We ran rigid-ion Morse (force field) on ordered Mg₀.₈Zn₀.₂O (No. 87) (under biaxial strain of +2% in the (001) plane, other dimensions fixed) and found that its E(ε) − E(0) is 8.814 meV per atom and its average in-plane stress (tensile positive) is 7.026 GPa.

When L12 PtFe₃ (No. 221) is calculated with r2SCAN, the electronic DOS in a window of about ±0.2 eV centered on the Fermi energy is 0.960 states/eV per atom, the average vF is 3.063 10⁵ m/s, the spin polarization near the Fermi level is -79.48 % and the largest atomic spin magnetic moment is 3.052 μB. In the lab, it shows an ordered moment of 2.7 μB (for Fe).

We ran PET-MAD-S 1.6 (machine-learned potential) on Ga₂InSb₂As (No. 44) and found that its K0 is 50 GPa.

We ran PBEsol on NaSbOSe (R3m) and found that its harmonic average of the effective mass of holes over crystal directions is 1.126 mₑ.

When AlGa₆As₇ (No. 160) (-1.5% [11̄00] uniaxial strain) is calculated with PBEsol, the a is 3.966 Å, the c is 68.80 Å, the density ρ is 5.103 g/cm^3, the mean nearest-neighbour distance is 2.438 Å, the shortest Al–X distance (X in the first shell) is 2.439 Å and the distance from Al to its farthest first-shell neighbor is 2.460 Å.

We ran HSE06 on Cu3BiS3 (P212121) (-1.2% biaxial strain in the (100) plane) and found that its theoretical electronic band gap is 1.42 eV. Measurements on unstrained Cu3BiS3 (P212121) find a band gap of 1.2 eV (indirect, approximate, optical absorption).

When GdBaSi₄ (No. 71) (ε_biax = +1% in the (010) plane) is calculated with SevenNet-0 (machine-learned potential), the E(ε) − E(0) is 1.076 meV per atom and the average in-plane stress (tensile positive) is 0.750 GPa.

We ran LDA on NaTl-type ZnLi and found that its formation energy per atom is -0.20 eV per atom.

We ran PBEsol on Hg₆S₅Se (No. 156) and found that its density ρ is 7.646 g/cm^3, its mean nearest-neighbour distance is 2.559 Å, its a is 4.194 Å, its c is 20.57 Å and its mean distance between the mercury site and the 4 closest atoms is 2.570 Å.

When Li₉Ge₄ (No. 194) (-2.4% [0001] uniaxial strain) is calculated with PBE, the electronic DOS in a window of about ±0.4 eV centered on the Fermi energy is 0.196 states/eV per atom, the E(ε) − E(0) is 3.445 meV per atom and the σ_uniaxial (tensile > 0) is -3.043 GPa.

When Tl₂Te₅ (No. 87) is calculated with PBEsol, the K0 is 19 GPa.

We ran r²SCAN+D4 on InBi (indium bismuthide) (No. 59) (ε_biax = -1% in the (001) plane) (remark: doubtful) and found that its average vF is 11.10 10⁵ m/s.